Benchmark for AgPb4O4Cl (P4/n)

Volume. Calculations give 20.79 Å³/atom with r²SCAN+rVV10, 23.92 Å³/atom with GGA-PBE and 21.45 Å³/atom with rev-vdW-DF2. Measurements give 21.02 Å³/atom (diffraction).

Lattice constant a. Calculations give 8.252 Å with rev-vdW-DF2. In the lab it is 8.197 Å (diffraction).

Lattice constant c. Calculations give 6.301 Å with rev-vdW-DF2. In the lab it is 6.257 Å (diffraction).